{"compound": "MgLaYO4", "space_group": "I4mm", "system": "at a pressure of 6 GPa", "method": "WC", "mean atomic volume [Å^3/atom]": 12.2}
{"compound": "NaPt4Sb2", "space_group": "R-3m", "method": "SevenNet-0 (machine-learned potential)", "mean atomic volume [Å^3/atom]": 20.8}
{"compound": "MnVAsP", "space_group": "P3m1", "method": "CHGNet 0.3.0 (machine-learned potential)", "mean atomic volume [Å^3/atom]": 13.8}
{"compound": "CsLiCu2Br6", "space_group": "I-4m2", "system": "at 1.5 GPa", "method": "DFT (LDA)", "mean atomic volume [Å^3/atom]": 24.1}
{"compound": "CoB", "space_group": "Pnma", "method": "CHGNet 0.3.0 (machine-learned potential)", "mean atomic volume [Å^3/atom]": 7.8, "experiment": "volume 7.86 Å³/atom (diffraction)"}
{"compound": "SnSiTe", "space_group": "P4/nmm", "system": "under biaxial strain of +0.8% in the (001) plane", "method": "rev-vdW-DF2", "mean atomic volume [Å^3/atom]": 26.8}
{"compound": "wurtzite aluminium arsenide", "method": "GFN1-xTB (tight binding)", "mean atomic volume [Å^3/atom]": 21.7, "experiment": "AlAs (F-43m): volume 22.67 Å³/atom (diffraction)"}
{"compound": "CuZnO2", "space_group": "P3m1", "method": "DFT-r2SCAN", "mean atomic volume [Å^3/atom]": 11.5}
{"compound": "bct elemental tin", "space_group": "I4/mmm", "method": "DFT-PBEsol", "remark": "doubtful", "mean atomic volume [Å^3/atom]": 26.1, "experiment": "volume 29.51 Å³/atom (diffraction)"}
{"compound": "PbGe9", "space_group": "R3m", "method": "GFN1-xTB (tight binding)", "mean atomic volume [Å^3/atom]": 25.9}
{"compound": "W2SeTe3", "space_group": "P3m1", "system": "-1.2% uniaxial strain along [11-20]", "method": "rev-vdW-DF2", "mean atomic volume [Å^3/atom]": 24.1}
{"compound": "Sr2ZrTiO6", "space_group": "P4/mcc", "system": "+2% biaxial strain in the (001) plane", "method": "PET-OMAD-S (machine-learned potential)", "mean atomic volume [Å^3/atom]": 13.1}